orthorhombic Lu2Co3NiSi4 [I212121] by DFT (PBEsol) => formation energy -0.87 eV per atom
orthorhombic Ti5Ir [Cmmm] by PET-OMAD-S (machine-learned potential) => formation energy -0.37 eV per atom
rhombohedral MgAl2O4 [R3m], uniaxial ε_[11-20] = -3.6%, ε_⊥ = 0 by HSE06 hybrid DFT => calculated smallest direct gap 6.812 eV, hole mass (harmonic mean over directions) 1.702 m_e, energy relative to the unstrained cell 15.26 meV/atom, uniaxial stress, positive in tension -14.87 GPa
cubic TiPdGe [F-43m] by DFT-LDA => mean electron effective mass 1.17 electron masses
triclinic C18H12AuS12 [P-1] by SOGGA (remark: doubtful: it includes the strain energy of another functional's geometry) => formation energy 0.09 eV per atom
orthorhombic Au3Ga [Pnma] by SCAN+rVV10 (remark: doubtful: it includes the strain energy of another functional's geometry) => formation energy -0.13 eV per atom
orthorhombic Ba3ZrTi2O9 [Pmm2], (010) in-plane biaxial strain of +2% by DFT (PBEsol) => volume 13.8 Å³ per atom
rhombohedral SbNi2GaO6 [R3] by SCAN+rVV10 => formation energy -1.68 eV per atom
rhombohedral S by r2SCAN+rVV10 => calculated band gap 2.16 eV [experiment: S (Fddd): band gap 2.5 eV]
MnPdPtO6 [P312] by r2SCAN meta-GGA => largest spin moment on one atom 2.921 μB
monoclinic Zr2Ir2Al3Ga [Cm], (010) in-plane biaxial strain of +2% by mBEEF => density of states within about 0.2 eV of the Fermi level 0.426 states/eV per atom
rorisite (CaFCl) [P4/nmm], -1.2% biaxial strain in the (001) plane by evGW@r2SCAN => calculated band gap 10.22 eV
double perovskite Ba2CdWO6 [Fm-3m] by HSE06 hybrid DFT => Poisson's ratio (Hill average) 0.305, longitudinal speed of sound in a polycrystal 5.252 km/s, transverse speed of sound in a polycrystal 2.784 km/s, elastic Debye temperature 379.3 K
rutile MoO2 [P42/mnm] by r2SCAN meta-GGA => volume 11.4 Å³ per atom [experiment: volume 11.02 Å³/atom (diffraction)]
trigonal Mg2Zn4SeTe5 [P3m1] by DFT (PBEsol) => shear modulus (Hill average) 17.84 GPa, Young's modulus (Hill average) 47.44 GPa, elastic constant C11 74.68 GPa, elastic constant C12 32.24 GPa, elastic constant C13 29.19 GPa
chalcostibite CuSbS2 by HSE06 hybrid DFT => longest distance from Sb to its first shell of neighbours 2.566 Å